OsTa4 in I4/m by PET-OMat-S (machine-learned potential) => B0 228 GPa
RbNiO6I in P312, on the lattice of KNiO6I by PET-OMAD-S (machine-learned potential) => B0 74 GPa
Cu4Ti3 in I4/mmm by MACE-MPA-0 (machine-learned potential) => E_form -0.1 eV/atom [measured: formation enthalpy = -68 kJ/mol (calorimetry)]
Pd3Au2Ga2 in C2/m, -3% uniaxial strain along [001] by r2SCAN meta-GGA (remark: doubtful: the cells may differ in a second way, such as a distortion that only some of them made, so their differences needn't come from the stated change) => mean lateral strain ε_lat 1.784 %